crystal	symmetry	case	functional	remark	result	experiment
cubic MgO2	-	-	PBEsol+D3	-	lowest ω_opt(Γ) (< 0 if imaginary) 210.5 cm-1	-
AuGeSb	P213	-	BLYP	doubtful	average DOS within approximately ±0.4 eV of the Fermi level 0.383 states/eV per atom	-
C40 CrSi2	-	-	PBEsol	-	computed bandgap 0.3 eV	band gap = 0.35 eV (C40 hexagonal, indirect)
BeZnCd4S6	Cm	-	GW (G0W0 from r2SCAN)	-	computed minimum direct band gap 2.922 eV	-
SnSi11	P3m1	using the GeSi11 cell parameters	PBEsol	-	average DOS within approximately ±0.4 eV of the Fermi level 0.109 states/eV per atom	-
GaB2As2Sb	Imm2	-	PBEsol	-	average DOS within approximately ±0.2 eV of the Fermi level 0.185 states/eV per atom	-
GaB3As2BiSb	Cm	-	PET-OMat-S (machine-learned potential)	-	formation energy 0.5 eV atom⁻¹	-
paraelectric BaAl2O4	-	under uniaxial strain of +0.75% in the [1-100] direction	B3LYP+SOC	-	computed bandgap 5.9 eV	unstrained BaAl2O4 (P63): band gap = 5.8 eV (approximate)
SrCa2Ga	P4mm	-	PBEsol	without LO-TO splitting	highest optical phonon frequency at Γ 160 cm-1	-
Ba2SeH2	I4/mmm	+0.5% biaxial strain parallel to (100)	PET-OMat-S+D3(BJ) (machine-learned potential)	-	total energy per atom referenced to zero strain 0.287 meV atom⁻¹; half-trace of the in-plane stress tensor (compression negative) 0.387 GPa	-
Bi3SbTe4Br4	Cm	-	HSE06+D3(BJ)	-	bulk modulus K 23 GPa	-
MgGaAlSeS2Te	P1	-1.6% biaxial strain parallel to (001)	PBEsol	-	volume 25 Å3/atom	-
GaAl5SbAs5	P3m1	-4.5% biaxial strain parallel to (0001)	SevenNet-0 (machine-learned potential)	-	lowest ω_opt(Γ) (< 0 if imaginary) 34.20 cm-1	-
Sc3CuO	Pm-3m	-	r2SCAN	-	volume 16 Å3/atom	-
CaPtSi	P4/nmm	-	r2SCAN	-	volume 20 Å3/atom	-
PdAuNiSn2	P3m1	(10-10) biaxial strain, ε∥ = +1%, ε⊥ = 0	r2SCAN	-	average DOS within approximately ±0.2 eV of the Fermi level 0.381 states/eV per atom; total energy per atom referenced to zero strain 2.790 meV atom⁻¹; half-trace of the in-plane stress tensor (compression negative) 2.389 GPa	-
Zn4AsPN6	Cm	(010) biaxial strain, ε∥ = +2%, ε⊥ = 0	PBEsol	-	lowest ω_opt(Γ) (< 0 if imaginary) 120.4 cm-1; one-third of the trace of the high-frequency dielectric tensor 6.055; mean long-wavelength refractive index 2.461	-
Nb2H	C2/m	-	r2SCAN	-	volumetric mass density 8.074 g/cm3; average nearest-neighbor distance 1.934 Å; a 4.856 Å; b-axis lattice constant 3.258 Å; c-axis length 4.893 Å; β (conventional cell) 96.90 °	-
Sc3In3GaN7	R3m	-	PET-OMAD-S (machine-learned potential)	-	Hill shear modulus 103.7 GPa; Young's modulus (Voigt–Reuss–Hill average) 263.2 GPa; elastic tensor component C11 349.7 GPa; elastic tensor component C12 135.6 GPa; elastic tensor component C13 97.31 GPa; elastic tensor component C33 353.4 GPa	-
RbSbF6	R-3	-	PBEsol	-	volumetric mass density 2.811 g/cm3; average nearest-neighbor distance 2.018 Å; a 6.332 Å; c-axis length 16.40 Å; mean Rb-site bond distance (CN = 6) 2.801 Å	-
SrMn2Sb2	P-3m1	-1% biaxial strain parallel to (0001)	PBEsol	not the ground state; without LO-TO splitting	highest optical phonon frequency at Γ 242 cm-1	-
TiSiC2	P-4m2	at 1.5 GPa	BEEF-vdW	-	volume 12 Å3/atom	-
BeMg3SeTeS2	Cm	under uniaxial strain of -0.8% in the [010] direction	PET-OMat-S+D3(BJ) (machine-learned potential)	-	total energy per atom referenced to zero strain 0.274 meV atom⁻¹; σ_uniaxial (tensile > 0) -0.473 GPa	-
Ba2BiNbO6	R-3	-	HSE06+BSE	-	589 nm refractive index with excitonic contributions included 2.531	-
Nb8TaW3	C2/m	-	SevenNet-l3i5 (machine-learned potential)	-	Hill shear modulus 34.83 GPa; Young's modulus (Voigt–Reuss–Hill average) 98.80 GPa; max. Γ phonon freq. (computed cell) 211.2 cm-1; energy of mixing ΔE_mix (reference states: Nb2W and Nb2Ta, both in space group I4/mmm) -0.145 meV atom⁻¹; ν_VRH 0.418; speed of sound (longitudinal, polycrystalline) 4.660 km/s	-
GaBP2	Cm	-	r2SCAN+D3(BJ)	-	static εr 11	-
LaMnGe	P4/nmm	-	PBEsol	-	average DOS within approximately ±0.2 eV of the Fermi level 0.806 states/eV per atom; DOS spin polarization near EF -70.62 %; highest spin magnetic moment among all atomic sites 2.003 μ_B	ordered moment = 3.58 μB (for Mn, 2 K, neutron powder diffraction)
Sc2SiAl	Pmma	-	r2SCAN	-	volumetric mass density 3.282 g/cm3; average nearest-neighbor distance 2.856 Å; a 4.328 Å; b-axis lattice constant 3.917 Å; c-axis length 8.653 Å; mean Si-site bond distance (CN = 8) 2.894 Å	-
zircon-type LuVO4	-	-	PBEsol	-	volume 13 Å3/atom	volume = 12.80 Å³/atom (298 K, diffraction)
SrSnS2	Pm	-	LDA	-	volume 25 Å3/atom	-
Sc3InN4	Cmmm	+1.5% biaxial strain in the (001) plane	DSH	-	computed minimum direct band gap 2.009 eV	-
La2PtAg3	Pmm2	-	rev-vdW-DF2	-	average DOS within approximately ±0.4 eV of the Fermi level 0.691 states/eV per atom	-